Simulation summary

orthorhombic Ni1 Pt1 Sn2 in Pnnm | r²SCAN | volume 18.8 Å3/atom
trigonal Au1 Ni1 Sb2 in P-3m1 | r²SCAN | volume 20.4 Å3/atom
trigonal As2 Ca1 Zn2 in P-3m1 | r2SCAN+rVV10 | volume 20.5 Å3/atom; vs experiment: volume = 21.03 Å³/atom (diffraction)
tetragonal B2 Be1 O4 in I-42d | r²SCAN | volume 6.5 Å3/atom
orthorhombic Ir1 Si2 in Cmce | r²SCAN | volume 14.7 Å3/atom
GaHf11N12 in R3m | PBEsol | volume 11.5 Å3/atom
monoclinic Ge1 Rh2 Te1 in P2_1/c | PBEsol | volume 17.0 Å3/atom
TbPtIn in P-62m | r²SCAN | volume 21.8 Å3/atom